Within PBEsol, LaZn$_{2}$P$_{2}$ in I4/mmm is found to have a min. optical phonon freq. at Γ (imag. as negative) of 90.59 cm^-1, an e-ph resistivity at 300 K (I ∥ ab) of 37.43 micro-ohm cm, a c-axis resistivity due to electron-phonon scattering at 300 K of 29.34 micro-ohm cm, an electron-phonon coupling strength λ of 0.370 and an electron MFP at 300 K of 6.686 nm.
MoRu5Si4 in P4/mmm was studied in PET-MAD-S 1.6 (machine-learned potential), where its min. optical phonon freq. at Γ (imag. as negative) equals 65.33 cm^-1.
Measurements on unstrained ZnS (F-43m) find an electronic permittivity of 5.13. Measurements on unstrained ZnS (zincblende, F-43m) find a refractive index of 2.25 (at 10600 nm). Within PBEsol, zinc sulfide in P3m1 (-1% (11$\bar{2}$0) biaxial strain) is found to have a min. optical phonon freq. at Γ (imag. as negative) of 27.02 cm^-1, a direction-averaged optical dielectric constant of 6.084 and a directionally averaged long-wavelength refractive index of 2.466.
Within r²SCAN, Cu2Sb-type manganese aluminum germanide in P4/nmm (+2% axial strain in the [001] direction) is found to have a min. optical phonon freq. at Γ (imag. as negative) of 120.8 cm^-1.
Within PBEsol, SnZrCl$_{6}$ in R$\bar{3}$ (+1.6% axial strain in the [0001] direction) is found to have a min. optical phonon freq. at Γ (imag. as negative) of 49.62 cm^-1.
Within r²SCAN, BiGaO$_{3}$ in Pcca (-1.2% axial strain in the [001] direction) is found to have a min. optical phonon freq. at Γ (imag. as negative) of 26.37 cm^-1, a direction-averaged optical dielectric constant of 4.795 and a directionally averaged long-wavelength refractive index of 2.190.
Within PBEsol, GaGe2Bi in I-42d (remark: metallic, and in good metals electrons carry most of the heat; the lattice part leaves out scattering by electrons, so may be too high) is found to have a min. optical phonon freq. at Γ (imag. as negative) of 42.31 cm^-1, an average lattice thermal conductivity at 300 K of 9.489 W m-1 K-1, a lattice contribution to the thermal conductivity normal to the c axis at 300 K of 9.638 W m-1 K-1, a c-axis lattice thermal conductivity at 300 K of 9.191 W m-1 K-1 and a direction-averaged lattice contribution to the thermal conductivity at 300 K with every element isotopically pure of 9.612 W m-1 K-1.
La$_{2}$Mn$_{2}$O$_{3}$Te$_{2}$ in Immm was studied in PBEsol, where its min. optical phonon freq. at Γ (imag. as negative) equals 55.47 cm^-1.
Within rVV10, Hf$_{2}$PtS$_{6}$ in P$\bar{3}$m1 (+1% axial strain in the [11$\bar{2}$0] direction) is found to have a min. optical phonon freq. at Γ (imag. as negative) of 21.72 cm^-1.
Within PET-OMat-S (machine-learned potential), tellurium in P3$_{1}$21 (+3% [0001]/[1$\bar{1}$00] shear strain) is found to have a min. optical phonon freq. at Γ (imag. as negative) of 74.20 cm^-1.
Within LDA, PbO2 in I41/amd (+1.5% biaxial strain in the (100) plane) is found to have a min. optical phonon freq. at Γ (imag. as negative) of 40.10 cm^-1.
K3H2F in Immm (at 1.5 GPa) was studied in SG4, where its min. optical phonon freq. at Γ (imag. as negative) equals 101.2 cm^-1, its direction-averaged optical dielectric constant equals 2.554 and its directionally averaged long-wavelength refractive index equals 1.598.
Pt$_{3}$Au$_{6}$ZnHg$_{2}$ in Cmm2 was studied in r²SCAN, where its min. optical phonon freq. at Γ (imag. as negative) equals 38.50 cm^-1.
BeGaB in F-43m was studied in SevenNet-l3i5 (machine-learned potential), where its min. optical phonon freq. at Γ (imag. as negative) equals 339.9 cm^-1.
Mo$_{3}$S$_{3}$Se$_{2}$Te in P3m1 was studied in rVV10, where its min. optical phonon freq. at Γ (imag. as negative) equals 16.07 cm^-1.
TaWSSe$_{3}$ in P3m1 was studied in rVV10, where its min. optical phonon freq. at Γ (imag. as negative) equals 19.08 cm^-1.